Q: What does r2SCAN give for KFeO3 in Pm-3m?
A: The cell volume per atom is 11.0 Å³/atom.

Q: What does HSE06 with 50% exact exchange give for LiPbH3 in Pm-3m (share: 50)?
A: The energy gap E_g from HSE06 with a mixing parameter of 50% is 0.50 eV.

Q: What does r2SCAN+rVV10 give for Ta2S4I in P-3m1, No. 164?
A: The E_f is -0.99 eV per atom.

Task: estimate the HSE06 result for Li4SrAs2 in R-3m, No. 166.
Answer: calculated smallest direct band-gap energy E_g,dir 2.12 eV, density 3.30 g/cc and energy relative to the most stable decomposition products -13 meV/atom

Task: estimate the r2SCAN+U+rVV10 result for CrCl2 in Pnnm, No. 58.
Answer: density 3.03 g/cc and energy relative to the most stable decomposition products -78 meV/atom
Experiment gives it a density of 2.88 g/cm³ (298 K).

Q: What does r2SCAN+U give for cubic K2CrF6 in Fm-3m, No. 225?
A: The calculated smallest direct band-gap energy E_g,dir is 1.27 eV.

Q: What does r2SCAN+D4 give for 3R-LaCuO2?
A: The magnetic moment per atom is 0.00 μ_B/atom.

Q: What does r2SCAN+rVV10 give for KFeCl4 in F-43m?
A: The density is 0.89 g/cc, the energy relative to the most stable decomposition products is 165 meV/atom and the cohesive energy is 3.28 eV per atom.

Task: estimate the r2SCAN+rVV10 result for Ga2HfS4 in P63/mmc, No. 194.
Answer: magnetic moment per atom 0.00 μ_B/atom

Q: What does r2SCAN give for (CNCl)(CCl4) in P21/m, No. 11?
A: The density is 1.64 g/cc, the energy relative to the most stable decomposition products is 182 meV/atom and the cohesive energy is 3.33 eV per atom.

Task: estimate the r2SCAN result for BaRh5Ge3 in Cmcm, No. 63.
Answer: calculated bandgap energy 0.00 eV

Q: What does r2SCAN+U give for Li2Mn3Fe2O10 in Cm, No. 8 (element: Li)?
A: The mean binding energy of the Li is 4.43 eV per atom, the mean voltage for removing all the Li is 4.43 V, the swelling with the Li, against the emptied crystal is 7.4 %, the energy above rivals with all the Li removed is 113 meV per atom and the mean voltage of taking out all its Li is 4.43 V.

Q: What does r2SCAN give for Mo2RuB2 in P4/mbm, No. 127?
A: The magnetic moment per atom is 0.26 μ_B/atom.

Q: What does r2SCAN+rVV10 give for RbAgBi2Se4 in R3m?
A: The cell volume per atom is 29.5 Å³/atom.

Q: What does r2SCAN give for MoRe3O8 in P1, No. 1 (remark: the magnetic order is undecided)?
A: The magnetic moment per atom is 0.11 μ_B/atom.

Task: estimate the r2SCAN+rVV10 result for perovskite BiInO3 in Pna21, No. 33.
Answer: compression modulus 111 GPa

Task: estimate the PBE result for TlYbI3 in Cmcm, No. 63.
Answer: E_f -1.17 eV per atom

Q: What does r2SCAN+rVV10 give for Li2Al2SeSCl4 in C2, No. 5?
A: The cell volume per atom is 22.8 Å³/atom.

Q: What does r2SCAN give for LiPdBe in P4/nmm, No. 129?
A: The density is 5.24 g/cc, the energy relative to the most stable decomposition products is 115 meV/atom, the cohesive energy is 3.44 eV per atom and the density of states at the Fermi level is 0.23 per eV per atom.

Task: estimate the r2SCAN+rVV10 result for TlBiPd2O6 in Cccm, No. 66.
Answer: density 9.10 g/cc and cohesive energy 3.90 eV per atom

Q: What does PBE give for NaCaP in P4/nmm, No. 129?
A: The E_f is -0.73 eV per atom.

Task: estimate the r2SCAN result for FeTe in Amm2, No. 38.
Answer: cell volume per atom 21.6 Å³/atom
As measured, FeTe (P63/mmc) has a volume of 17.67 Å³/atom (diffraction).

Q: What does r2SCAN+U give for Mg4NiO5 in R-3m?
A: The compression modulus is 175 GPa.

Q: What does HSE06 give for CaHf3Se6Cl2 in R-3m, No. 166?
A: The calculated smallest direct band-gap energy E_g,dir is 2.29 eV.